{"compound": "Sn4As3", "space_group": "R-3m", "method": "optB88-vdW", "average volume per atom [Å³/atom]": 27.7, "measured": "volume = 24.76 Å³/atom (diffraction)"}
{"compound": "Ni4TiZrSi4", "space_group": "Cmmm", "method": "MACE-MPA-0 (machine-learned potential)", "minimum optical phonon frequency ω_min at the Γ point (imaginary modes negative) [cm-1]": 108.1}
{"compound": "InGa5As6", "space_group": "P3m1", "method": "MACE-MPA-0+D3(BJ) (machine-learned potential)", "E_f [eV per atom]": -0.28}
{"compound": "TaRuCo2", "space_group": "P4/mmm", "system": "+1.8% shear deformation between [110] and [001]", "method": "DFT-PBE", "remark": "without LO-TO splitting", "maximum zone-center phonon frequency (no LO-TO splitting) [cm-1]": 234}
{"compound": "NiCoO2", "space_group": "R-3m", "system": "fixed PtCoO2 cell", "method": "DFT-PBE", "magnetization M [μ_B/atom]": 0.00}
{"compound": "CuBiF4", "space_group": "Cmmm", "method": "DFT-r2SCAN", "E_f [eV per atom]": -1.94}
{"compound": "MnBi2F12", "space_group": "I-42d", "method": "DFT-r2SCAN", "magnetization M [μ_B/atom]": 0.33}
{"compound": "TiSn2S6", "system": "sheet", "method": "TPSS", "valence band maximum below the vacuum level [eV]": 6.53}
{"compound": "ZrHfO4", "space_group": "I41/a", "method": "DFT-PBEsol", "crystal density [g/cm3]": 8.438, "mean nearest-neighbour distance [angstrom]": 2.060, "lattice parameter a [angstrom]": 5.048, "cell length c [angstrom]": 10.31, "⟨dNN⟩ (Hf site, 4-fold coordination) [angstrom]": 2.056}
{"compound": "monoclinic NiP2", "system": "under biaxial strain of +1.6% in the (100) plane", "method": "DFT-PBEsol", "remark": "doubtful: the gap is so narrow that the bands may be inverted", "effective mass of electrons [m_0]": 0.13}
{"compound": "Sc2BiAlO6", "space_group": "Cm", "method": "DFT-PBE", "remark": "doubtful: it includes the strain energy of another functional's geometry", "E_f [eV per atom]": -2.69}
{"compound": "MgZn5S6", "space_group": "Cm", "system": "+2% [001] uniaxial strain", "method": "HSE06@PBE", "computed smallest direct gap [eV]": 3.249}
{"compound": "Ga2Al2SbPAs2", "space_group": "Aem2", "system": "under biaxial strain of -4.5% in the (010) plane", "method": "DFT-r2SCAN", "average volume per atom [Å³/atom]": 22.2}
{"compound": "CuAl2-type Zr2Rh", "system": "under biaxial strain of -2.25% in the (001) plane", "method": "DFT-PBEsol", "minimum optical phonon frequency ω_min at the Γ point (imaginary modes negative) [cm-1]": 100.0}
{"compound": "BiSb", "space_group": "P63mc", "method": "DFT-PBE", "remark": "doubtful: it includes the strain energy of another functional's geometry", "energy relative to the P2/m phase [meV/atom]": 95.56}
{"compound": "Nb3W3C5", "space_group": "Cm", "system": "+1.6% [100] uniaxial strain", "method": "DFT-PBE", "lattice parameter a [angstrom]": 5.497, "lattice constant b [angstrom]": 9.402, "cell length c [angstrom]": 5.369, "crystal density [g/cm3]": 11.36, "mean nearest-neighbour distance [angstrom]": 2.121, "minimum distance from W to its nearest neighbors [angstrom]": 2.059}
{"compound": "B1 LiH", "method": "DFT (LDA)", "direction-averaged optical dielectric constant": 5.007, "measured": "electronic permittivity = 3.6 (NaCl type, infrared reflectivity oscillator fit)"}
{"compound": "Ga2SeS", "space_group": "P-6m2", "method": "optB88-vdW", "direction-averaged hole mass mh (harmonic mean) [m_0]": 0.280}
{"compound": "GaIn3Sb4", "space_group": "Amm2", "method": "rev-vdW-DF2", "minimum optical phonon frequency ω_min at the Γ point (imaginary modes negative) [cm-1]": -105.9}
{"compound": "hexagonal FeTe", "method": "DFT-PBE", "crystal density [g/cm3]": 8.205, "mean nearest-neighbour distance [angstrom]": 2.612, "lattice parameter a [angstrom]": 4.115, "cell length c [angstrom]": 5.064, "⟨dNN⟩ (Te site, 6-fold coordination) [angstrom]": 2.692, "measured": "a = 3.8, c = 5.65 Å (NiAs type, composition may deviate from nominal); FeTe (tetragonal, P4/nmm): density = 6.8 g/cm³ (298 K)"}
{"compound": "KAlMo2O8", "space_group": "P-3m1", "method": "PET-OMat-S (machine-learned potential)", "average volume per atom [Å³/atom]": 16.6}
{"compound": "H2TaNbO6", "space_group": "R3", "method": "DFT-PBEsol", "direction-averaged hole mass mh (harmonic mean) [m_0]": 1.028}
{"compound": "GaAl3O6", "space_group": "R3", "system": "-2% uniaxial strain along [11-20]", "method": "PET-OMAD-S (machine-learned potential)", "average volume per atom [Å³/atom]": 8.8}
{"compound": "GaBAsSb", "space_group": "Pmm2", "method": "DFT-PBE", "crystal density [g/cm3]": 5.458, "mean nearest-neighbour distance [angstrom]": 2.309, "lattice parameter a [angstrom]": 3.833, "lattice constant b [angstrom]": 3.886, "cell length c [angstrom]": 5.662, "⟨dNN⟩ (B site, 4-fold coordination) [angstrom]": 2.279}